Simulation summary

formula, space group, case, measured, functional, remark, result
InGeTe, R-3m, "Al-on-In substitution, substituted fraction x = 1/8", -, HSE06+D3(BJ), -, ΔE_sub -0.27 eV
BaPd2Au4, I4/mmm, -, -, r2SCAN meta-GGA, -, E_f -0.43 eV/atom
Y3ScPt12, P4/mmm, "Ca-on-Y substitution (site 2 of 2), substituted fraction x = 1/6", -, r2SCAN meta-GGA, -, ΔE_sub 1.76 eV
Zn2GeSiAs4, P1, -, -, MS1, doubtful: it includes the strain energy of another functional's geometry, E_f -0.13 eV/atom
Ba5Se4Te, Immm, -, -, DFT (PBEsol), doubtful, conduction-band effective mass 0.40 m_e
(100) Mg8Bi surface, I4/mmm, 19.4 Å thick film, -, HSE06 hybrid DFT, -, calculated energy band gap 0.00 eV
Na5H4F, R-3m, "neutral H vacancy (site 2 of 2), 40-site supercell, all Δμ = 0 relative to the elemental phases", -, HSE06 hybrid DFT, doubtful: it includes the strain energy of another functional's geometry, energy of formation 1.22 eV
(10-10) Y2MnGa3 surface, P63/mmc, 14.3 Å thick film, -, optB88-vdW, -, net spin moment 0.51 μ_B/atom
ZnO, R3m, "neutral O vacancy (site 1 of 3), 24-atom cell, O-rich", -, MACE-MPA-0+D3(BJ) (machine-learned potential), -, energy of formation 4.44 eV
Fe7Co, P-6m2, -, -, EAM (force field), -, c44 32.01 GPa; Poisson's ratio from the Hill-averaged bulk and shear moduli 0.388; vL (polycrystal) 4.364 km/s; polycrystalline transverse sound velocity 1.869 km/s; Debye temperature from elastic wave velocities 276.7 K
Ti3NbRu3Co, Amm2, "Mn-on-Co substitution, substituted fraction x = 1/4", -, DFT (PBEsol), -, ΔE_sub -0.32 eV
AgAsO3, R-3, -, -, DFT-LDA, -, "calculated direct gap Eg,dir 0.305 eV"
(110) La2OSe2 surface, Cmc21, 16.1 Å thick film, -, HSE06 hybrid DFT, -, calculated energy band gap 2.20 eV
SnSi3CGe3, Pmm2, "B-on-C substitution, substituted fraction x = 1/4", -, SOGGA, doubtful: it includes the strain energy of another functional's geometry, ΔE_sub -0.99 eV
InAl3P2As2, Amm2, "neutral As vacancy (next to 4 Al), 32-atom cell, from the pure elements", -, DFT (PBEsol), -, energy of formation 4.12 eV
Rh2Ga2Ge, P-3m1, "Si substituting for Ga, 1 in 12", -, DFT (PBEsol), -, average DOS within approximately ±0.4 eV of the Fermi level 0.481 states/eV per atom
Cd2SeTe, Pmn21, -, -, HSE06@PBE, -, calculated energy band gap 1.10 eV
VRu2Zn, Fm-3m, "neutral V vacancy, 32-atom cell, from the pure elements", -, HSE06 hybrid DFT, doubtful: it includes the strain energy of another functional's geometry, energy of formation 5.38 eV
Hg8SeS3Te4, C2, -, -, optPBE-vdW, -, enthalpy of mixing ΔH_mix from the I-42d end members Hg2SeTe and Hg2STe 0.883 meV per atom
Ba2CuGa3Ge4, P-4m2, "La-on-Ba substitution, dopant: La, 10%", -, DFT (PBEsol), -, lattice constant a 4.602 Å; unit cell dimension c 10.01 Å; average distance from the impurity site to the 18 nearest atoms 3.447 Å; relative variation of the volume per atom -0.671 %
(100) InSnBi surface, I4mm, 7.2 Å thick film, -, r²SCAN+SOC, doubtful, average DOS within approximately ±0.2 eV of the Fermi level 0.361 states/eV per atom
CaCuAs, I41md, "(110) surface, 5.8 Å film", -, HSE06 hybrid DFT, -, E_vac − E_CBM 3.19 eV
BaAg2AlSe4, I222, "neutral antisite Ag on the Al sublattice, supercell size: 32 atoms", -, DFT (PBEsol), -, average DOS within approximately ±0.4 eV of the Fermi level 0.412 states/eV per atom
CaY2HfP4, P2/m, "neutral Ca vacancy, supercell size: 32 atoms", -, MVS, -, average DOS within approximately ±0.4 eV of the Fermi level 0.261 states/eV per atom
α-cristobalite GeO2, P41212, "neutral H interstitial, 24-atom cell, O-rich", -, MS1, doubtful: the cell isn't fully relaxed, energy of formation 1.76 eV
Mg7TiH16, Fm-3m, -, -, mBEEF, -, average DOS within approximately ±0.4 eV of the Fermi level 0.033 states/eV per atom; highest spin magnetic moment among all atomic sites 1.269 Bohr magnetons
Lu2C3N6, R-3c, -, "a = 6.267, c = 29.367 Å (293 K, diffraction)", r2SCAN meta-GGA, -, lattice constant a 6.269 Å; unit cell dimension c 29.46 Å
Mn2Fe3Al4, P-3m1, "(10-10) surface, 7.1 Å film", -, DFT (PBEsol), -, work function Φ 4.19 eV
ZrP2O6F2, P-3m1, "two-dimensional crystal, 2-layer stack", -, rVV10, -, E_vac − E_CBM 3.93 eV
SnGe6Si9, Pm, "neutral H at an interstitial site, 32-site supercell, all Δμ = 0 relative to the elemental phases", -, HSE06 hybrid DFT, doubtful: it includes the strain energy of another functional's geometry, energy of formation 1.76 eV
(100) Mg4AgCu surface, I422, 9.7 Å thick film, -, DFT (PBEsol), -, γ_surf 1.07 J m-2
(010) BeCd2SeTe2 surface, Imm2, 8.5 Å thick film, -, r2SCAN meta-GGA, -, E_vac − E_VBM 5.27 eV